NiCuAl2 (Imm2), +1% biaxial strain in the (001) plane by DFT-PBEsol → cell volume per atom 13 Å³/atom
hexagonal niobium diboride by WC → cell volume per atom 9 Å³/atom
YC (yttrium monocarbide) (F-43m) by DFT-HSE06 → cell volume per atom 20 Å³/atom
Bi2In2Se3Te3 (R3m) by rev-vdW-DF2 → cell volume per atom 30 Å³/atom
Ca2N (dicalcium nitride) (R-3m) by r2SCAN+D3(BJ) → cell volume per atom 23 Å³/atom [experiment: volume 24.02 Å³/atom (298 K, diffraction)]
15R-zinc sulfide, -0.75% uniaxial strain along [0001] by Stillinger-Weber (force field) → cell volume per atom 20 Å³/atom [experiment: unstrained ZnS (15-layer polytype, R3m): volume 19.85 Å³/atom (diffraction)]
Cs2ZrClBr5 (I4mm) by OFR2 → cell volume per atom 34 Å³/atom
CrGa (Pm-3m), +0.8% uniaxial strain along [111] by DFT-PBEsol → cell volume per atom 14 Å³/atom [experiment: unstrained CrGa (R-3m): volume 13.78 Å³/atom (diffraction)]
Hf3Si5Ge (C2) by r2SCAN+SOC → cell volume per atom 16 Å³/atom
Al2SiSe (I-42d), at 4 GPa by DFT-PBEsol → cell volume per atom 22 Å³/atom
ScInPbCl6 (P312), +1% uniaxial strain along [0001] by DFT-HSE06 → cell volume per atom 33 Å³/atom
ZrCrAl6 (P4/mmm) by DFT-PBEsol → cell volume per atom 16 Å³/atom
V5MoRu4 (P4/mmm) by MACE-MPA-0 (machine-learned potential) → cell volume per atom 14 Å³/atom
Sb4SSeTe4 (R3m) by rev-vdW-DF2 → cell volume per atom 30 Å³/atom
CrSCl (chromium sulfide chloride) (P3m1) by DFT (LDA) → cell volume per atom 18 Å³/atom
Mn2Co2Ni5 (C2/m) by MEAM (force field) → cell volume per atom 11 Å³/atom
HfSiO4 (hafnium silicate) (I4_1/amd) by DFT-r2SCAN → cell volume per atom 11 Å³/atom [experiment: volume 10.73 Å³/atom (diffraction)]
ilmenite-type MgGeO3 (R-3), -0.5% uniaxial strain along [1-100] by PET-OMAD-S (machine-learned potential) → cell volume per atom 10 Å³/atom [experiment: unstrained MgGeO3 (R-3): volume 9.67 Å³/atom (diffraction)]
Zr2Ti5C3N4 (R3m), +1.2% biaxial strain in the (0001) plane by DFT-r2SCAN → cell volume per atom 11 Å³/atom
NbW2Al6 (C222) by DFT-r2SCAN → cell volume per atom 16 Å³/atom
Ca2MgAg4Al3 (P-4m2) by DFT-PBEsol → cell volume per atom 21 Å³/atom
Sc3GaAl2N6 (Cm), +0.8% uniaxial strain along [001] by SCAN → cell volume per atom 12 Å³/atom
Co2CuAl3 (P4/mmm), +0.75% biaxial strain in the (100) plane by BEEF-vdW → cell volume per atom 12 Å³/atom
Cu2GaTiS4 (I-4) by DFT-r2SCAN → cell volume per atom 19 Å³/atom
Co9ZnGa2 (P4/mmm), -1.5% biaxial strain in the (001) plane by DFT-PBEsol → cell volume per atom 11 Å³/atom
Sc2PdSb3 (P-4m2), +1.5% biaxial strain in the (001) plane by DFT-PBEsol → cell volume per atom 22 Å³/atom
AgSe (I4/m), -2.4% uniaxial strain along [001] by DFT-r2SCAN → cell volume per atom 25 Å³/atom
Ni2AgS4 (Fd-3m) by SevenNet-0 (machine-learned potential) → cell volume per atom 17 Å³/atom
Mg5Zr3 (I4/mmm), -3% biaxial strain in the (001) plane by MS-PBEl → cell volume per atom 22 Å³/atom
K2O (potassium oxide) (Pnma) by MACE-MPA-0 (machine-learned potential) → cell volume per atom 22 Å³/atom [experiment: K2O (Fm-3m): volume 22.22 Å³/atom (diffraction)]
NaSrSb (P6_3/mmc), +0.5% uniaxial strain along [1-100] by AM05 → cell volume per atom 31 Å³/atom
W5MoN6 (P3m1), -2% biaxial strain in the (0001) plane by DFT-PBEsol → cell volume per atom 11 Å³/atom